According to DFT (r2SCAN), barium pentatitanate (BaTi5O11) (space group P21/c) (remark: of the electrons alone, at long wavelengths) has a refractive index n of 2.33 and an optical birefringence of 0.0707.
At the rev-vdW-DF2 level, CuCdSe2O6 (space group P21/c) shows an a of 7.585 Å, a lattice constant b of 10.476 Å, a unit cell dimension c of 7.219 Å and a lattice parameter β of 93.77 degrees.
According to DFT (r2SCAN), sillenite-type bismuth silicon oxide has a V/N of 15.8 A^3/atom. Measurements on Bi12SiO20 (I23) find a volume of 15.63 Å³/atom (diffraction).
At the revPBE+D3 level, cubic perovskite potassium trifluoromanganate (space group Pm-3m) shows an a of 4.265 Å. When it is measured, a = 4.182 Å (cubic perovskite, X-ray diffraction).
According to r²SCANh, iridarsenite (iridium diarsenide) has a calculated E_gap of 1.38 eV. Experimentally, it has an optical gap of 1.0 eV (arsenopyrite type, powder, 298 K, approximate value, diffuse reflectance).
According to AM05, B2 iron monoaluminide has a V/N of 11.5 A^3/atom. Experiment gives it a volume of 12.32 Å³/atom (diffraction).
At the revPBE+D3 level, trizinc diarsenide (Zn3As2) (space group P42/nmc) shows an a of 8.236 Å and a unit cell dimension c of 11.588 Å. When it is measured, a = 8.32, c = 11.76 Å (Zn3P2 type).
According to r²SCAN+rVV10, cubic boron monoarsenide (space group F-43m) has an E_form of -0.12 eV atom⁻¹.
According to rev-vdW-DF2, LiH (space group Fm-3m) has a νTO(Γ) of 581 cm-1. As measured, it has a zone-centre TO phonon of 590 cm⁻¹ (not a low-temperature value).
According to hybrid DFT (HSE06), Ga4Mn (space group Im-3m) (remark: in its own antiferromagnetic order) has a total magnetic moment per atom of 0.00 μB per atom.
At the r²SCAN0 level, monoclinic silver orthovanadate shows an a of 10.366 Å, a lattice constant b of 4.964 Å, a unit cell dimension c of 10.238 Å and a lattice parameter β of 116.78 degrees. In experiments on it, a = 10.188, b = 4.975, c = 10.201 Å (single crystal, 153 K, single-crystal X-ray diffraction, on the paper's own axes).
At the MS2 level, cubic Laves phase Rh2La shows a V/N of 18.2 A^3/atom. Experiment gives it a volume of 18.49 Å³/atom (diffraction).
At the SCAN level, rock-salt baria (space group Fm-3m) (remark: without LO-TO splitting) shows an ω_max(Γ) of 102 cm-1. As measured, it has a highest zone-centre phonon of 146 cm⁻¹ (infrared TO mode).
At the DFT (PBE) level, dimagnesium silicide (Mg2Si) (space group Fm-3m) shows an electronic contribution to the dielectric constant of 15.4. In experiments on it, the electronic permittivity is 13.3.
At the B3LYP level, Ag2PdO2 (space group Immm) (on the r2SCAN structure) shows a calculated E_gap of 1.53 eV.
According to hybrid DFT (HSE06), zinc-blende AlAs (space group F-43m) has an E_form of -0.62 eV atom⁻¹. When it is measured, the formation enthalpy is -27.8 kcal/mol, or -0.603 eV/atom (298 K).
At the optB86b-vdW level, braunite Mn7SiO12 shows a V/N of 10.4 A^3/atom. When Mn7SiO12 (I41/acd) is measured, the volume is 10.19 Å³/atom (diffraction).
At the r²SCAN+rVV10 level, perovskite KCuF3 (space group I4/mcm) (remark: in its own antiferromagnetic order) shows a total magnetic moment per atom of 0.00 μB per atom.
At the DFT (r2SCAN) level, pyrite-type platinum diantimonide (space group Pa-3) shows an E_form of -0.53 eV atom⁻¹. As measured, it has a formation enthalpy of -161 kJ/mol, or -0.556 eV per atom (at 298 K, by direct synthesis calorimetry).
According to DFT (r2SCAN), chromium sesquioxide (Cr2O3) (space group R-3c) has a V/N of 9.6 A^3/atom. Measurements on it find a volume of 9.62 Å³/atom (diffraction).
According to DFT (PBEsol), α-magnesium dihydride has an E_form of -0.21 eV atom⁻¹. Experimentally, MgH2 (P42/mnm) has a formation enthalpy of -75.3 kJ/mol (rutile).
According to hybrid DFT (HSE06), Zn2PN3 (space group Cmc21) has a V/N of 10.5 A^3/atom.
According to DFT (r2SCAN), srebrodolskite (dicalcium ferrite) has an E_form of -2.43 eV atom⁻¹. When Ca2Fe2O5 (Pnma) is measured, the formation enthalpy is -511.3 kcal/mol, or -2.4636 eV/atom (298 K).
According to r²SCAN with independent particles and G0W0's gap, where absorption reaches 1 per μm, perovskite potassium trifluoromagnesate (geometry optimized with r2SCAN) (remark: by direct transitions alone, 0.33 eV above the indirect gap) has a calculated optical bandgap of 12.75 eV.